According to rev-vdW-DF2, a sheet of orthorhombic GeS (space group Pnma) (1 layer) has an electron affinity of 3.52 eV. Experiment gives GeS (Pnma) an electron affinity of 4.11 eV (photoemission ionisation energy minus band gap). According to r2SCAN, the (11-20) surface of CdHfO3 (space group R3c) (8.3 Å film) has an electron affinity of 3.80 eV.